crystal	space group	system	experiment	theory	result
Sc2H3Br3	R32	-	-	PBE+D3(BJ)	ρ 4.340 g/cm³; average nearest-neighbour interatomic distance 2.218 Å; lattice constant a 6.156 Å; lattice parameter c 11.63 Å; average distance from the H site to its 2 nearest neighbors 1.947 Å
Hf2SrPbO6	Pmm2	-	-	DFT-PBE	ρ 8.543 g/cm³; average nearest-neighbour interatomic distance 2.166 Å; lattice constant a 4.148 Å; length of lattice vector b 8.319 Å; lattice parameter c 4.212 Å; average distance from the Pb site to its 12 nearest neighbors 3.015 Å
MgSnO2	P4mm	-	-	PBE+D3(BJ)	ρ 4.249 g/cm³; average nearest-neighbour interatomic distance 2.057 Å; lattice constant a 3.864 Å; lattice parameter c 4.581 Å; average distance from the Mg site to its 4 nearest neighbors 2.003 Å
Ta2GeSi3	C2	-	-	DFT-PBEsol	ρ 9.716 g/cm³; average nearest-neighbour interatomic distance 2.557 Å; lattice constant a 4.810 Å; length of lattice vector b 8.488 Å; lattice parameter c 4.965 Å; conventional unit-cell parameter β 119.0 °
Fe2P	Pnma	-	density 6.86 g/cm³ (allabogdanite), a = 5.791, b = 3.552, c = 6.656 Å (powder XRD, on the paper's own axes)	DFT-PBEsol	ρ 7.558 g/cm³; average nearest-neighbour interatomic distance 2.166 Å; lattice constant a 5.511 Å; length of lattice vector b 3.532 Å; lattice parameter c 6.442 Å; d_avg (Fe site to first-shell neighbours) 2.527 Å
TaTi	P4/mmm	-	-	DFT-PBE	ρ 10.59 g/cm³; average nearest-neighbour interatomic distance 2.799 Å; lattice constant a 2.799 Å; lattice parameter c 4.580 Å; average distance from the Ti site to its 12 nearest neighbors 2.951 Å
PbFCl-type BaHCl	-	-	density 4.15 g/cm³ (PbFCl type), a = 4.394, c = 7.238 Å (diffraction)	DFT-PBE	ρ 4.048 g/cm³; average nearest-neighbour interatomic distance 2.871 Å; lattice constant a 4.425 Å; lattice parameter c 7.283 Å; average distance from the Ba site to its 4 nearest neighbors 2.675 Å
rocksalt TaC	-	+1.5% uniaxial strain along [001]	unstrained TaC (cubic, Fm-3m): density 14.5 g/cm³ (293 K)	DFT-PBEsol	ρ 14.44 g/cm³; average nearest-neighbour interatomic distance 2.218 Å; minimum distance from C to its nearest neighbors 2.218 Å; distance from C to its farthest first-shell neighbor 2.255 Å; mean ε_trans -0.165 %
Cd3InAlO6	R3m	-	-	DFT-PBEsol	ρ 6.333 g/cm³; average nearest-neighbour interatomic distance 2.068 Å; lattice constant a 3.412 Å; lattice parameter c 44.88 Å; average distance from the Cd site to its 4 nearest neighbors 2.164 Å
NiPtFe2	Pmm2	-	-	DFT-PBEsol	ρ 12.46 g/cm³; average nearest-neighbour interatomic distance 2.532 Å; lattice constant a 2.605 Å; length of lattice vector b 4.177 Å; lattice parameter c 4.478 Å; average distance from the Pt site to its 12 nearest neighbors 2.593 Å
AlBNP	P3m1	-	-	rVV10	ρ 2.698 g/cm³; average nearest-neighbour interatomic distance 1.924 Å; lattice constant a 3.078 Å; lattice parameter c 12.42 Å; average distance from the P site to its 3 nearest neighbors 2.141 Å
Ge2BiIn3S8	C222	-	-	DFT-PBE	ρ 4.947 g/cm³; average nearest-neighbour interatomic distance 2.627 Å; lattice constant a 7.784 Å; length of lattice vector b 10.58 Å; lattice parameter c 7.784 Å; average distance from the In site to its 6 nearest neighbors 2.681 Å